DFT results

Crystal; Symmetry; experiment; Theory; Remark; Result
NaBaP3O9; P2_12_12_1; -; HSEsol; -; calculated Eg 7.5 eV
α-cobalt(II) iodide; -; -; HSE06; -; spin moment of cobalt 2.65 μ_B
312 MAX phase Ti3GeC2; -; -; rVV10; -; cell volume per atom 13 A^3/atom
BaHo2CuO5; Pnma; -; r²SCAN+D4; "in its own antiferromagnetic order; 4f moments left out"; magnetic moment 0.0 μ_B/atom
K2NiF4-type strontium orthotitanate; -; a = 3.89, c = 12.7 Å (Ruddlesden-Popper); B3LYP; -; "cell length a 3.914 angstrom; c-axis lattice parameter 12.663 angstrom"
rock salt lanthanum nitride; -; volume = 18.62 Å³/atom (diffraction); HSE06+D3; -; cell volume per atom 18 A^3/atom
YTe3; Cmcm; -; SCAN; -; "cell length a 4.310 angstrom; lattice parameter b 26.208 angstrom; c-axis lattice parameter 4.312 angstrom"
AlTi4N3 MAX phase; -; a = 2.98, c = 23.37 Å (MAX phase); OFR2; -; "cell length a 2.969 angstrom; c-axis lattice parameter 23.327 angstrom"